cubic BAs [F-43m, no. 216], (1 1 0) slab, 20.4 Å film
functional: PBE+D3(BJ)
remark: doubtful: it includes the strain energy of another functional's geometry
specific surface energy: 1.8 J m⁻²

Na2Bi2SeS3 [Imm2]
functional: PBE+D3
remark: doubtful: it includes the strain energy of another functional's geometry
energy of mixing ΔE_mix (reference states: NaBiS2 and NaBiSe2, both in space group I41/amd): 8.744 meV/atom

Al2CTe [R3m]
functional: PBE
a: 3.663 angstrom
cell parameter along the c axis: 20.21 angstrom
ρ_calc: 4.105 g cm⁻³
mean distance to the closest neighbouring atom: 2.158 angstrom
shortest nearest-neighbor distance: 1.947 angstrom

ordered W0.25Mo0.75Se0.25Te1.75 [Pm, no. 6], ultrathin sheet, 1 layer
functional: rev-vdW-DF2
DOS near EF (about ±0.2 eV): 0.283 states/eV per atom

Si2CGe [Cm, no. 8], As_Ge center (site 1 of 2), 25% As
functional: PBEsol
DOS near EF (about ±0.4 eV): 0.151 states/eV per atom

orthorhombic NiGe, (1 0 0) slab, 10.6 Å film
functional: PBEsol
specific surface energy: 2.0 J m⁻²

Sn-Bi compound SnBi [Cmce, no. 64], (0 0 1) slab, 13.0 Å film
functional: PBE+D3
remark: doubtful
DOS near EF (about ±0.2 eV): 0.505 states/eV per atom

Ag2MnSiO4 [P-3m1, no. 164], Pb_Ag center, under +3% of biaxial strain in the (0001) plane (on the ordered crystal's own axes), 25% Pb
functional: r²SCAN+rVV10
DOS near EF (about ±0.4 eV): 0.239 states/eV per atom
spin polarisation of the electronic states near the Fermi level: -9.98 %
total magnetic moment per cell: 6.046 μ_B
maximum local spin moment: 3.139 μ_B

Ga5AlN6 (gallium aluminum nitride) [P31m, no. 157]
functional: HSE06@PBE
calculated min. direct gap: 3.565 eV

Co-Ru compound CoRu [P4/mmm, no. 123], Cu_Ru center, 1 in 16
functional: MACE-MPA-0 (machine-learned potential)
energy of substitution: 0.1 eV

rock-salt ScN [Fm-3m]
functional: PBEsol
bulk modulus B: 207 GPa
observed: bulk modulus 221 GPa (powder, synchrotron XRD in a diamond anvil cell to 53.9 GPa)

dhcp K, (10-10) slab, 16.3 Å film
functional: PBE
DOS near EF (about ±0.2 eV): 0.814 states/eV per atom